Simulation summary

[r²SCAN] AgClF (Cmmm): atomic volume = 19.2 Å³ per atom
[PBE] Zr6FeNi2 (I4/mcm): atomic volume = 18.5 Å³ per atom
[r2SCAN+U] Sr5Cr5O14 (R-3m): atomic volume = 12.6 Å³ per atom
[PBE] LuTaO4 (P4/nbm): atomic volume = 11.1 Å³ per atom; vs experimental value: LuTaO4 (P2/c): volume = 11.92 Å³/atom (diffraction)
[r2SCAN+rVV10] CsGdSe2 (R-3m): atomic volume = 32.6 Å³ per atom
[r2SCAN+rVV10] Na2MnSe2 (Ibam): atomic volume = 23.5 Å³ per atom
[PBEsol] ZnBe2N2 (R-3m): atomic volume = 8.2 Å³ per atom
[r²SCAN] AgBiS2 (R-3m): atomic volume = 22.2 Å³ per atom; vs experimental value: AgBiS2 (P-3m1): volume = 22.79 Å³/atom (diffraction)
[r²SCAN] CsHgF (Pnma): atomic volume = 30.4 Å³ per atom
[r²SCAN] Co9NiH2 (P4/m): atomic volume = 9.3 Å³ per atom
[PBE] HfSbNS (P2_1/m): atomic volume = 20.7 Å³ per atom
[r2SCAN+rVV10] defect chalcopyrite HgIn2Te4 (I-4): atomic volume = 35.1 Å³ per atom; vs experimental value: volume = 33.81 Å³/atom (diffraction)